First-principles data

## Na4AgCl5 (space group #71)
r2SCAN+rVV10 results
volume: 21.4 Å³/atom

## CaCo2Si3 (space group #139)
r2SCAN+rVV10 results
volume: 14.9 Å³/atom

## Ba2Sc2O5 (space group #46)
DFT-r2SCAN results
volume: 16.3 Å³/atom

## Ti8C2N3 (space group C2/m)
DFT-r2SCAN results
volume: 11.8 Å³/atom

## CrNb8Mo3O32 (space group #1)
DFT-r2SCAN results
volume: 13.9 Å³/atom

## TaAl2 (space group Pnma)
DFT-r2SCAN results
volume: 16.0 Å³/atom

## MgSb2O4 (space group #135)
DFT-r2SCAN results
volume: 15.4 Å³/atom

## CeMgGa3 (space group I-4m2)
r2SCAN+rVV10 results
volume: 20.4 Å³/atom

## YCu5Sn (space group #62)
DFT-PBEsol results
volume: 14.9 Å³/atom

## Ag24VSb7S32 (space group #8)
r2SCANh results
volume: 24.0 Å³/atom

## Hf15PtC8N8 (space group #1)
DFT-r2SCAN results
volume: 12.2 Å³/atom

## ZrNiGa (space group P-62m)
r2SCAN+rVV10 results
volume: 15.4 Å³/atom

## Sm2C2Te (space group #15)
DFT-HSE06 results
volume: 21.3 Å³/atom

## Nb4SiC2 (space group #194)
DFT-r2SCAN results
volume: 14.1 Å³/atom

## Ag8Zn2In (space group #12)
DFT-r2SCAN results
volume: 17.1 Å³/atom

## NaBaIrH6 (space group #216)
DFT-r2SCAN results
volume: 13.1 Å³/atom

## Ti6Rh7Al16 (space group #225)
DFT-r2SCAN results
volume: 15.1 Å³/atom

## orthorhombic SrSnO3 (space group Pnma)
DFT-r2SCAN results
volume: 13.3 Å³/atom
experiment: volume = 13.07 Å³/atom (diffraction)

## ScAlCO (space group #186)
DFT-HSE06 results
volume: 11.5 Å³/atom
experiment: ScAlCO (R-3m): volume = 11.55 Å³/atom (293 K, diffraction)

## TaNi15Sb4 (space group #123)
DFT-r2SCAN results
volume: 12.5 Å³/atom

## Tl2GeS3 (space group #2)
DFT-r2SCAN results
volume: 27.8 Å³/atom

## Ca3MgPt8 (space group #166)
DFT-r2SCAN results
volume: 18.5 Å³/atom

## Ag16Cu8P8SeS31 (space group P1)
r2SCANh results
volume: 20.0 Å³/atom

## chromium diboride (CrB2) (space group #71), spin polarization neglected
DFT-r2SCAN results
volume: 7.4 Å³/atom
experiment: CrB2 (P6/mmm): volume = 7.82 Å³/atom (diffraction)